[r2SCAN meta-GGA] MgCo₆Ge₆ (P6/mmm, No. 191): cell volume per atom = 13 Å³ per atom; vs experimental value: volume = 13.27 Å³/atom (diffraction)
[r2SCAN meta-GGA] Y2Ag (P4/mmm): cell volume per atom = 27 Å³ per atom
[r2SCAN+rVV10] Cs₃CePu₂Te₆ (C2/m, No. 12): cell volume per atom = 41 Å³ per atom
[r2SCAN meta-GGA] Ru₂VSi (Fm3̄m, No. 225): cell volume per atom = 13 Å³ per atom